| crystal | symmetry | system | method | remark | result | experiment |
|---|---|---|---|---|---|---|
| AlB2-type VB2 | P6/mmm | -1% biaxial strain in the (0001) plane | r2SCAN | - | volume 8 Å³ per atom | unstrained VB2 (P6/mmm): volume 7.93 Å³/atom (295 K, diffraction) |
| MnPbCl6 | Pmma, #51 | in the PbTiCl6 lattice | r2SCAN | doubtful | density of states within about 0.4 eV of the Fermi level 0.564 states/eV per atom; spin polarisation near the Fermi level 53.46 % | - |
| SnSiC2 | R3m, #160 | - | RPBE+D3 | - | volume 13 Å³ per atom | - |
| TiGe | R-3m, #166 | - | PBE | - | volume 16 Å³ per atom | - |
| Ga2PAs | Cm, #8 | ε_[001] = -1.6%, uniaxial | MACE-MPA-0 (machine-learned potential) | - | energy relative to the unstrained cell 1.642 meV/atom; uniaxial stress, positive in tension -1.455 GPa | - |
| BeNaAs | P63/mmc, #194 | initial symmetry P63mc | PBE | - | density 3.093 g/cm³; mean distance to the nearest neighbour 2.529 Å; lattice constant a 3.835 Å; lattice constant c 9.016 Å; shortest distance from Be to another atom 2.214 Å | density 3.16 g/cm³ (Ni2In type, directly measured density), a = 3.82, c = 8.948 Å (diffraction) |
| SrZrSi2 | Amm2 | +1% biaxial strain in the (001) plane | PBE | - | density of states at the Fermi level 0.533 states/eV per atom; mean Fermi velocity 3.855 10⁵ m/s | - |
| TiCu2Au | F-43m, #216 | - | PBE | - | volume 15 Å³ per atom | - |
| MoWSe4 | P-6m2, #187 | under biaxial strain of +1.6% in the (0001) plane | PBE+D3(BJ) | - | mean electron effective mass 0.55 electron masses | - |
| CuCoNiAl | F-43m | - | PBE | not the ground state | volume 12 Å³ per atom | - |
| Ti3HfO8 | C2/m, #12 | under biaxial strain of +1.5% in the (100) plane | GFN1-xTB (tight binding) | - | calculated smallest direct gap 1.366 eV | - |
| InNa | C2/m, #12 | - | PBEsol | - | density of states within about 0.2 eV of the Fermi level 0.448 states/eV per atom | - |
| PbAg2GeO4 | Ama2, #40 | - | r2SCAN | - | volume 15 Å³ per atom | - |
| GaAlSb2 | P3m1 | - | LDA | - | volume 28 Å³ per atom | - |
| LaLi2In | Fm-3m | - | PET-OMat-S (machine-learned potential) | - | volume 23 Å³ per atom | - |
| SnWSe4 | P-6m2 | - | LDA | - | elastic constant C33 51.22 GPa; elastic constant C44 9.76 GPa | - |
| FeCo | Cmm2, #35 | - | PBEsol | - | longest distance from Co to its first shell of neighbours 2.420 Å | - |
| NbTaAg2O6 | R3, #146 | under biaxial strain of +1.2% in the (0001) plane | PBE | - | hole mass (harmonic mean over directions) 2.225 m_e | - |
| manganese(II) iodide | P-3m1, #164 | - | LDA | not the ground state; without LO-TO splitting | highest zone-center phonon frequency 193 cm⁻¹ | - |
| AuYNa2Cl6 | Fm-3m, #225 | at a pressure of 6 GPa | PBE | - | volume 26 Å³ per atom | - |
| theta-alumina | - | - | HSE06@PBE | - | calculated band gap 6.5 eV | band gap 7.4 eV (θ) |
| Pt7CoGeSn3 | Pm | - | PBE | - | largest spin moment on one atom 0.570 μB | - |
| CoIr2Ru3 | C2/m, #12 | under biaxial strain of -1% in the (100) plane | PET-OMat-S (machine-learned potential) | - | energy relative to the unstrained cell 5.046 meV/atom; mean in-plane stress, positive in tension -6.124 GPa | - |
| WVC2 | Pmm2 | - | PBEsol | - | longest distance from C to its first shell of neighbours 2.165 Å | - |